First-principles data

L12 Fe3Ni [Pm-3m] was studied in DFT (PBE), where its near-Fermi-level density of states (DOS, window half-width ≈ 0.4 eV) equals 1.386 states/eV per atom, its spin polarization P close to the Fermi level equals 14.59 % and its largest local spin magnetic moment μ_spin equals 1.840 Bohr magnetons.

Within MACE-MPA-0 (machine-learned potential), an orthorhombic Ni₂GaBi(100) slab [Pmn2₁] (8.1 Å thick layer) is found to have a surface energy of 0.96 J/m^2.

Within DFT-LDA, chalcopyrite CuInSe2 [I-42d] (remark: doubtful) is found to have a polycrystalline shear modulus in the Voigt-Reuss-Hill approximation of 23.94 GPa, a polycrystalline Young's modulus (Hill) of 64.32 GPa, a C11 of 87.26 GPa, a C12 of 58.67 GPa, a C13 of 58.95 GPa and a C33 of 87.59 GPa. Experiment gives it a shear modulus of 21.81 GPa (polycrystal, 295 K, from pulse-echo speeds of sound) and a Young's modulus of 68.8 GPa (chalcopyrite, ultrasound).

Within MACE-MPA-0+D3(BJ) (machine-learned potential), a P atom occupying an O lattice site (site 1 of 3) in orthorhombic HfTi₃O₈ [C222] (1 in every 24 substituted) is found to have a substitution energy E_sub of 7.23 eV.

A Sb atom occupying a Se lattice site in orthorhombic NaCuSe [Cmme] (doped with 25% antimony and biaxially strained by +0.8% in the (110) plane) was studied in DFT (PBE), where its unit-cell parameter a equals 5.946 Å, its cell length b equals 5.853 Å, its c equals 6.953 Å, its ⟨dNN⟩ (dopant site, 4-fold coordination) equals 2.605 Å and its ΔV/V (per-atom volumes) equals 3.224 %.

The (11-20) surface of CuGaOS [P3m1] (3.5 Å film) was studied in DFT (PBEsol), where its valence band maximum below the vacuum level equals 5.49 eV.

a monoclinic TaNbP₂(010) slab [Cm] (6.6 Å thick layer) was studied in r2SCAN meta-GGA, where its electron work function equals 4.85 eV.

The neutral Al self-interstitial in monoclinic InAl₄P₃As₂ [Cm] (30-atom cell, μi = μi(pure element)) was studied in revPBE (remark: doubtful: it includes the strain energy of another functional's geometry), where its defect formation enthalpy ΔHf equals 3.29 eV.